Calculated properties

SiSe2 (I-42d), at 6 GPa
functional: PET-OMAD-S (machine-learned potential)
remark: without LO-TO splitting
ω_max(Γ): 455 cm⁻¹
expt.: SiSe2 (bulk chain structure of edge-sharing tetrahedra, Ibam) at ambient pressure: highest zone-centre phonon = 515 cm⁻¹ (Raman)

Zr2Ir3Cd2 (R-3m)
functional: PET-OMat-S (machine-learned potential)
cell volume per atom: 19 A^3/atom

ordered Sr0.5Ca0.5F (#166)
functional: rSCAN
D(E) averaged from about 0.2 eV below to about 0.2 eV above E_F: 0.212 states/eV per atom

Ca2Co3FeP2Si2 (#5), -2.4% (001) biaxial strain
functional: optB88-vdW
cell volume per atom: 14 A^3/atom